monoclinic Pt3Se4Te2 (Cm) (at 4.5 GPa) was studied in rev-vdW-DF2, where its electronic density of states near the Fermi level (within about 0.2 eV) equals 0.343 states/eV per atom.
Within HSE06, WC (P213) (remark: doubtful: it includes the strain energy of another functional's geometry) is found to have a formation energy from the elements of 0.84 eV atom⁻¹. Experimentally, WC (hexagonal, P-6m2) has a formation enthalpy of -9.1 kcal/mol.
tetragonal YScSe (P4/nmm) (-0.8% biaxial strain in the (001) plane) was studied in OFR2, where its electronic density of states near the Fermi level (within about 0.2 eV) equals 0.797 states/eV per atom.
trigonal Cd5ZnSe3Te3 (P3m1) was studied in r²SCAN, where its calculated lowest direct bandgap equals 0.709 eV.
Within GLLB-SC, trigonal Zn3Se2Te (P31m) is found to have a calculated electronic band gap of 1.63 eV.
Within HSE06, Nb2Mg (I4/mmm) is found to have a formation energy from the elements of 0.31 eV atom⁻¹.
monoclinic In3TiSn2O6 (C2/m) was studied in r²SCAN, where its unit-cell parameter a equals 13.32 Å, its unit-cell edge length b equals 9.683 Å, its c lattice constant equals 5.643 Å, its density ρ equals 6.689 g/cc, its average distance from each atom to its closest neighbor equals 2.108 Å and its β angle of the conventional unit cell equals 98.15 deg.
monoclinic PbHg3Te4 (Cm) was studied in PBEsol, where its mean atomic volume equals 37.4 Å³ per atom.
Ca3In4O9 (R32) was studied in r²SCAN, where its formation energy from the elements equals -2.30 eV atom⁻¹.
triclinic C18H12AgS12 (P-1) was studied in optB86b-vdW, where its electronic density of states near the Fermi level (within about 0.4 eV) equals 0.136 states/eV per atom.
Within r²SCAN+rVV10, rhombohedral InSbS2 (R3m) is found to have a harmonic mean of the directional hole effective masses of 0.465 mₑ.
Within GLLB-SC, orthorhombic PbCdSe2 (Pmc21) is found to have a calculated electronic band gap of 2.54 eV.
tetragonal V4Pt5Pd (P4/mmm) was studied in PBEsol, where its stiffness matrix element C33 equals 424.6 GPa, its stiffness matrix element C44 equals 145.6 GPa, its Voigt-Reuss-Hill Poisson ratio ν_VRH equals 0.282, its longitudinal sound speed in the polycrystalline material equals 5.375 km s⁻¹, its shear sound speed (polycrystalline) equals 2.961 km s⁻¹ and its Debye temperature derived from elastic moduli equals 408.1 K.
Within PBEsol, cubic Al2Si2O7 (Fd-3m) (remark: doubtful: two programs disagree under PBEsol) is found to have a harmonic mean of the directional hole effective masses of 1.423 mₑ.
Within TM, Hf2FeIr3 (Cmmm) is found to have an electronic density of states near the Fermi level (within about 0.2 eV) of 0.577 states/eV per atom, a DOS spin polarization near EF of -36.61 % and a highest spin magnetic moment among all atomic sites of 2.560 μB.
monoclinic AgGaSeSO8 (C2/m) (C2/m order with 100% unlike pairs) was studied in MACE-MPA-0+D3(BJ) (machine-learned potential), where its compression modulus equals 40 GPa.
Within HSE06, hcp Cr is found to have a mean atomic volume of 11.5 Å³ per atom. In experiments on Cr (Im-3m), the volume is 11.99 Å³/atom (diffraction).
Sr4Pd8Bi3Sb (Fmm2) (-3% biaxial strain in the (010) plane) was studied in r²SCAN, where its longest Sb bond length in the first coordination shell equals 2.721 Å and its relative change in the (010) interplanar spacing equals 3.041 %.
Within HSE06, sanmartinite (ZnWO4) (at 10 GPa) is found to have a calculated lowest direct bandgap of 4.492 eV.
Ba2In6Cd (P-3m1) was studied in r²SCAN, where its compression modulus equals 38 GPa.
monoclinic EuC2 (C2/c) was studied in PBEsol, where its electronic density of states near the Fermi level (within about 0.2 eV) equals 2.096 states/eV per atom, its DOS spin polarization near EF equals 92.96 %, its Voigt–Reuss–Hill shear modulus equals 34.55 GPa, its VRH-averaged elastic modulus E equals 87.00 GPa, its highest spin magnetic moment among all atomic sites equals 6.501 μB and its Voigt-Reuss-Hill Poisson ratio ν_VRH equals 0.259.
Within PET-OMat-S (machine-learned potential), Mn2VGa3 (P4/mmm) is found to have a mean atomic volume of 13.6 Å³ per atom.
Ta2Co3Cu (R-3m) was studied in HSE06, where its stiffness matrix element C33 equals 460.8 GPa, its stiffness matrix element C44 equals 107.7 GPa, its Voigt-Reuss-Hill Poisson ratio ν_VRH equals 0.282, its longitudinal sound speed in the polycrystalline material equals 5.581 km s⁻¹, its shear sound speed (polycrystalline) equals 3.073 km s⁻¹ and its Debye temperature derived from elastic moduli equals 438.3 K.
rhombohedral Ga6AlN6As (R3m) (at 2 GPa) was studied in r²SCAN, where its unit-cell parameter a equals 3.220 Å, its c lattice constant equals 57.85 Å, its density ρ equals 5.794 g/cc, its average distance from each atom to its closest neighbor equals 1.970 Å and its avg. NN distance at the N site (4 neighbors) equals 1.955 Å.